DFT (PBE) run on CaO₄S (space group Cmcm, orthorhombic) finished: mean atomic volume = 13.3 Å³ per atom [experimental value: volume = 12.73 Å³/atom (diffraction)]
DFT (r2SCAN) run on Li₃NbO₄ (space group P6₃/mmc, hexagonal) finished: mean atomic volume = 10.4 Å³ per atom [experimental value: Li3NbO4 (C2/m): volume = 9.39 Å³/atom (20 K, diffraction)]
HSEsol run on CuLaMgSe₃ (space group Cmcm, orthorhombic) finished: mean atomic volume = 21.2 Å³ per atom
DFT (r2SCAN) run on CsNaSnTe₅ (space group I4/mcm, tetragonal) finished: mean atomic volume = 35.9 Å³ per atom
hybrid DFT (HSE06) run on Ba2TiO4 (space group P21/c) finished: mean atomic volume = 17.8 Å³ per atom [experimental value: volume = 17.65 Å³/atom (diffraction)]
DFT-LDA run on AlF₄Tl (space group C2/c, monoclinic) finished: mean atomic volume = 12.8 Å³ per atom [experimental value: AlF4Tl (P4/mmm): volume = 14.36 Å³/atom (diffraction)]
r2SCAN+U+rVV10 run on TlTiCl3 (space group Cmcm) finished: mean atomic volume = 25.3 Å³ per atom
r2SCAN+rVV10 run on Fe₅Li₃S₈ (space group I-4, tetragonal) finished: mean atomic volume = 19.1 Å³ per atom
DFT (r2SCAN) run on C15 Os₂Th finished: mean atomic volume = 19.0 Å³ per atom [experimental value: volume = 19.04 Å³/atom (diffraction)]
r2SCAN+rVV10 run on F₂O₇V₈ (space group P-3m1, trigonal) finished: mean atomic volume = 10.0 Å³ per atom
DFT (r2SCAN) run on YbNiAl2 (space group Cmcm) finished: mean atomic volume = 17.6 Å³ per atom [experimental value: volume = 17.04 Å³/atom (293 K, diffraction)]
r2SCAN+rVV10 run on ClIN₂Zn₄ (space group Pmn2₁, orthorhombic) finished: mean atomic volume = 18.2 Å³ per atom
DFT (r2SCAN) run on EuHRhSi (space group P4/nmm, tetragonal) finished: mean atomic volume = 16.4 Å³ per atom
DFT (PBE) run on PTaZr (space group P4/nmm, tetragonal) finished: mean atomic volume = 17.4 Å³ per atom
DFT (PBE) run on Mg₂O₁₂Zr₅ (space group P1, triclinic) finished: mean atomic volume = 11.8 Å³ per atom
r2SCAN+rVV10 run on hexagonal MnTe finished: mean atomic volume = 24.0 Å³ per atom [experimental value: volume = 25.70 Å³/atom (300 K, diffraction)]
DFT (r2SCAN) run on AuCsF₄ (space group I4/mcm, tetragonal) finished: mean atomic volume = 21.6 Å³ per atom
DFT (PBE) run on Ti5CuIn3 (space group P63/mcm) finished: mean atomic volume = 18.3 Å³ per atom
DFT (r2SCAN) run on Cs₂KO₆Os (space group Fmm2, orthorhombic) finished: mean atomic volume = 18.7 Å³ per atom
DFT (r2SCAN) run on GdMg2Rh5B2 (space group Cmmm) finished: mean atomic volume = 13.8 Å³ per atom
DFT (r2SCAN) run on ClLuO (space group C2/m, monoclinic) finished: mean atomic volume = 19.8 Å³ per atom
DFT (r2SCAN) run on LaPbZn (space group P6₃/mmc, hexagonal) finished: mean atomic volume = 27.2 Å³ per atom
DFT (r2SCAN) run on B₆Co₂₁Sn₂ (space group Fm-3m, cubic) finished: mean atomic volume = 10.0 Å³ per atom
DFT (r2SCAN) run on Ba2ZnIrO6 (space group Fm-3m) finished: mean atomic volume = 13.2 Å³ per atom
DFT (r2SCAN) run on CuMn₄Ni₃P₄ (space group P-43m, cubic) finished: mean atomic volume = 13.8 Å³ per atom
DFT (r2SCAN) run on AgF₃Li (space group Pnma, orthorhombic) finished: mean atomic volume = 13.1 Å³ per atom
r2SCAN+U+rVV10 run on I₃InMn (space group P-6c2, hexagonal) finished: mean atomic volume = 37.3 Å³ per atom
PBE+D3 run on Ca₅Li₄Sr (space group R-3m, rhombohedral) finished: mean atomic volume = 33.0 Å³ per atom
r2SCAN+rVV10 run on BaSn3S4 (space group Pm) finished: mean atomic volume = 26.0 Å³ per atom
HSEsol run on LiTl2AgTe4 (space group I-42m) finished: mean atomic volume = 30.1 Å³ per atom
r2SCAN+rVV10 run on α-BLi₃N₂ finished: mean atomic volume = 9.2 Å³ per atom [experimental value: volume = 9.45 Å³/atom (diffraction)]
r2SCAN+rVV10 run on Ca₃N₂ (space group P-3m1, trigonal) finished: mean atomic volume = 16.9 Å³ per atom